DFT results

With AM05, we obtain for AuGaSeTe in R3m a mean atomic volume of 28 Å^3/atom.
Calculations on Sn4S4Se3Te in Pm with r2SCAN+rVV10 yield a mean distance d<sub>avg</sub> of the 6 nearest atoms from the Sn site of 2.676 Å.
Experiment gives Nb2CAs (P63/mmc) a band gap of 0 eV (a metal, no gap). With GGA-PBEsol, we obtain for Nb<sub>2</sub>CAs MAX phase a calculated energy gap of 0.0 eV.
Calculations on ordered InSe<sub>0.5</sub>S<sub>0.5</sub> in Pmn2<sub>1</sub> (under biaxial strain of -0.8% in the (001) plane) with GGA-PBE yield an average electron effective mass of 0.32 mₑ.